DFT results

NaMgAsO4 (space group I-4) was studied in DFT-r2SCAN, where its formation energy from the elements equals -2.08 eV/atom.
Within DFT-r2SCAN, orthorhombic La3Al2 (space group Immm) is found to have a lowest q = 0 optical phonon frequency ν_opt (minus sign if imaginary) of -42.24 cm⁻¹.
cubic Zn2HfO4 (space group Fd-3m) was studied in PET-MAD-S 1.6 (machine-learned potential), where its bulk modulus B0 equals 170 GPa.
tetragonal RbKLi2Se2 (space group P4mm) was studied in PBEsol on HSE06 bands + SOC, where its directionally averaged electron mobility at 300 K equals 77.23 cm²/(V s), its mobility of electrons within the basal plane at T = 300 K equals 77.92 cm²/(V s) and its c-axis component of the electron mobility tensor at 300 K equals 75.85 cm²/(V s).
Within DFT-PBEsol, tetragonal Ag2AuSbTe4 (space group I-42m) is found to have an average DOS within approximately ±0.2 eV of the Fermi level of 0.361 states/eV per atom, a VRH shear modulus G of 11.33 GPa, a Young's modulus E in the Hill approximation of 31.62 GPa, an elastic constant C11 of 61.07 GPa, an elastic constant C12 of 46.59 GPa and an elastic constant C13 of 45.63 GPa.
hexagonal ZrNiGe (space group P6_3mc) was studied in DFT-r2SCAN, where its volume equals 15.9 Å^3/atom.
monoclinic MoI3 (space group C2/m) was studied in DFT-r2SCAN, where its largest single-site spin moment (m_max) equals 2.447 μ_B.
Within HSE06+D3, monoclinic ordered W0.5Mo0.5Se2 (space group Cm) is found to have a shortest W–neighbor distance in the first coordination shell of 2.507 Å and a d_max from W to its first coordination shell of 2.513 Å.
orthorhombic Ta2Mo3 (space group Fmmm) was studied in r²SCAN+SOC, where its formation energy from the elements equals -0.07 eV/atom.
Within PBEsol0, rhombohedral double perovskite Ba2BiSbO6 is found to have a calculated VBM–CBM gap of 3.43 eV.
tetragonal YSeF (space group P4/nmm) was studied in mBEEF, where its formation energy from the elements equals -3.09 eV/atom.
GaSb was studied in DFT-r2SCAN, where its volume equals 28.8 Å^3/atom.
orthorhombic VW2MoSi8 (space group Cmmm) was studied in DFT-HSE06, where its calculated VBM–CBM gap equals 0.00 eV.
tetragonal LaPd4In2 (space group I4/mmm) was studied in r²SCAN+SOC, where its average DOS within approximately ±0.2 eV of the Fermi level equals 0.439 states/eV per atom.
Within DFT-r2SCAN, CuFeS2 (space group C2) is found to have a calculated VBM–CBM gap of 0.00 eV. In the lab, CuFeS2 (I-42d) shows a band gap of 0.53 eV.
monoclinic SnSi2Ge3N8 (space group Pm) was studied in DFT-r2SCAN, where its CBM effective mass equals 0.31 mₑ.